Calculated properties

Crystal & Symmetry & Case & measured & Functional & Remark & Result \\
\hline
(1 1 0)-oriented AlLa$_{2}$Mg surface & P4/mmm, #123 & thickness t = 10.7 Å & - & HSE06 hybrid DFT & doubtful: the cells may differ in a second way, such as a distortion that only some of them made, so their differences needn't come from the stated change & work function 2.96 eV \\
La3CoGa3Ge2 & P-62m & - & - & MACE-MPA-0 (machine-learned potential) & - & ΔE$_{f}$ -0.66 eV per atom \\
Co$_{5}$Ga$_{4}$Mg & P4/mmm, #123 & - & - & MACE-MPA-0 (machine-learned potential) & - & G$_{Hill}$ 72.46 GPa; Young's modulus (Voigt–Reuss–Hill average) 187.8 GPa; C$_{11}$ 218.7 GPa; C$_{12}$ 122.5 GPa; C$_{13}$ 121.7 GPa; C$_{33}$ 208.4 GPa \\
(0 1 0)-oriented AgAu$_{4}$Sn surface & C2/m, #12 & thickness t = 13.2 Å & - & r2SCAN meta-GGA & - & surface energy σ 0.97 J m⁻² \\
PdSnTi$_{6}$ & Pm$\bar{3}$, #200 & substitutional zirconium impurity at the titanium site (ZrTi), site fraction 1/24 & - & SG4 & - & DOS near E$_{F}$ (about ±0.4 eV) 1.250 states/eV per atom \\
Ag2CdGeS4 & Pmn21 & Hg substituting for Cd, 1 in 4 & - & r2SCAN meta-GGA & - & substitution energy 1.19 eV \\
Ca$_{2}$Ge$_{3}$InIr$_{4}$ & C222, #21 & substitutional platinum impurity at the iridium site (PtIr) (site 1 of 3), site fraction 1/12 & - & r2SCAN meta-GGA & - & substitution energy -0.23 eV \\
La$_{4}$NiPd & P4/mcc, #124 & - & - & MACE-MPA-0 (machine-learned potential) & without LO-TO splitting & highest-frequency Γ mode without LO–TO splitting 101 cm⁻¹ \\
(1 0 0)-oriented AgCl$_{3}$Na$_{2}$ surface & Immm, #71 & thickness t = 7.9 Å & - & r2SCAN meta-GGA & - & valence band maximum below the vacuum level 5.68 eV \\
CoGe$_{4}$Ir & P4/mmm, #123 & - & - & GGA-PBEsol & - & average volume per atom 15.8 Å³ per atom \\
InIr$_{2}$O$_{6}$ & P$\bar{3}$1m, #162 & neutral vacancy on the oxygen sublattice (VO), simulation box of 27 atoms & - & DFT-LDA & - & DOS near E$_{F}$ (about ±0.4 eV) 0.615 states/eV per atom; total spin moment per cell 0.001 μ_B; maximum spin magnetic moment on a single atom 0.001 μ_B \\
IrYZn & P31m, #157 & substitutional copper impurity at the zinc site (CuZn), site fraction 1/9 & - & r2SCAN+SOC & - & DOS near E$_{F}$ (about ±0.4 eV) 0.434 states/eV per atom \\
AlPd$_{2}$Y & P6$_{3}$/mmc, #194 & - & a = 4.339, c = 9.105 Å (single crystal, single-crystal X-ray diffraction) & r2SCAN meta-GGA & - & unit cell dimension a 4.349 Å; c-axis length 9.140 Å \\
(11$\bar{2}$0)-oriented CoCu$_{3}$ surface & P$\bar{6}$m2, #187 & thickness t = 7.5 Å & - & GGA-PBEsol & - & calculated electronic band gap 0.00 eV \\
1T-tin(IV) selenide & - & substitutional hafnium impurity at the tin site (HfSn), dopant: Hf, 16.7% & - & HSE06+D3 & - & unit cell dimension a 3.807 Å; c-axis length 6.383 Å; average distance from the dopant site to its 6 nearest neighbors 2.691 Å; relative change in volume per atom 0.331 % \\
AuAg4 & - & (110) film, about 9 Å thick ({210} on the underlying cubic axes), with Cu for the outermost Ag & - & r2SCAN meta-GGA & doubtful & DOS near E$_{F}$ (about ±0.2 eV) 0.307 states/eV per atom \\
CuGaSe$_{4}$Zn$_{2}$ & R3m, #160 & neutral vacancy on the gallium sublattice (VGa), simulation box of 32 atoms & - & DFT-LDA & - & DOS near E$_{F}$ (about ±0.4 eV) 0.295 states/eV per atom \\
InAl2Ga2Sb5 & Imm2 & - & - & MACE-MPA-0+D3(BJ) (machine-learned potential) & - & longitudinal sound speed in the polycrystalline material 4.106 km/s; aggregate shear-wave velocity V$_{S}$ 2.160 km/s; Debye temperature derived from elastic moduli 231.8 K \\
Al$_{8}$C$_{2}$O$_{3}$S$_{5}$ & P1, #1 & - & - & HSE06 hybrid DFT & - & volumetric mass density 2.552 g/cc; mean distance to the closest neighbouring atom 1.965 Å; unit cell dimension a 5.603 Å; b 5.747 Å; c-axis length 9.873 Å; mean interatomic distance between oxygen and its 3 nearest neighbouring atoms 1.846 Å \\
Al$_{4}$IrNi$_{2}$Ru & R$\bar{3}$m, #166 & - & - & GGA-PBEsol & - & average volume per atom 12.6 Å³ per atom \\
Zn7Al & Fm-3m & neutral Al-on-Zn antisite (next to 2 Al and 10 Zn), 32-atom cell, Al-rich & - & PET-OMAD-S (machine-learned potential) & - & E$_{form}$ 0.07 eV \\
GaLa$_{3}$Zn$_{2}$ & Cmmm, #65 & - & - & GGA-PBEsol & - & average volume per atom 25.3 Å³ per atom \\
CsRbHgF6 & P3m1 & neutral Rb interstitial, 27-atom cell, from the pure elements & - & GGA-PBEsol & - & E$_{form}$ -3.37 eV \\
AlGa$_{2}$Sb$_{3}$ & Pmm2, #25 & neutral aluminum on the gallium site (AlGa) (site 2 of 3), vs. pure elements, 24 atoms/cell & - & DFT-LDA & doubtful: it includes the strain energy of another functional's geometry & E$_{form}$ -0.10 eV \\